When TaRuCo (P63/mmc) (+3% uniaxial strain along [0001]) is calculated with r2SCAN, the unit-cell parameter a is 4.194 Å, the unit cell dimension c is 5.442 Å, the ρ_calc is 13.66 g/cm³, the mean NN distance is 2.521 Å, the shortest Co–neighbor distance in the first coordination shell is 2.421 Å and the longest Co–neighbour distance in the first coordination sphere is 2.777 Å.
When FeGe (iron germanide) (Pm3̄m) is calculated with PBEsol, the unit-cell parameter a is 2.854 Å, the ρ_calc is 9.179 g/cm³, the mean NN distance is 2.471 Å and the average distance d_avg from Ge to the 8 nearest atoms is 2.471 Å.
When Y₃AsTe₂ (P3̄m1) (-0.75% equibiaxial strain in (0001)) is calculated with r2SCAN, the unit-cell parameter a is 4.215 Å, the unit cell dimension c is 10.74 Å, the ρ_calc is 5.996 g/cm³, the mean NN distance is 2.968 Å, the shortest As–neighbor distance in the first coordination shell is 2.867 Å and the longest As–neighbour distance in the first coordination sphere is 2.867 Å.
When NbTa₅C₂N₄ (Amm2) is calculated with r2SCAN, the unit-cell parameter a is 5.850 Å, the lattice parameter b is 9.048 Å, the unit cell dimension c is 5.274 Å, the ρ_calc is 12.82 g/cm³ and the mean NN distance is 2.088 Å.
We ran r2SCAN on Ti₂GaO (titanium gallium oxide) (R3m) and found that its unit-cell parameter a is 2.904 Å, its unit cell dimension c is 20.91 Å, its ρ_calc is 5.920 g/cm³ and its mean NN distance is 2.280 Å.
We ran r²SCAN+D3(BJ) on ZrTiTe4 (P2/m) and found that its unit-cell parameter a is 6.635 Å, its lattice parameter b is 3.880 Å, its unit cell dimension c is 6.735 Å, its ρ_calc is 6.220 g/cm³, its mean NN distance is 2.805 Å and its average distance d_avg from Zr to the 6 nearest atoms is 2.878 Å. Experimentally, it has c = 6.55 Å (X-ray diffraction, on the paper's own axes).
When GaB2NAs2 (P3m1) is calculated with PBEsol, the unit-cell parameter a is 3.317 Å, the unit cell dimension c is 8.187 Å, the ρ_calc is 5.433 g/cm³, the mean NN distance is 1.879 Å and the nearest-neighbor distance averaged over B atoms is 1.800 Å.
We ran r2SCAN on ScGaO3 (R32) and found that its unit-cell parameter a is 5.151 Å, its unit cell dimension c is 13.93 Å, its ρ_calc is 5.065 g/cm³ and its mean NN distance is 1.993 Å.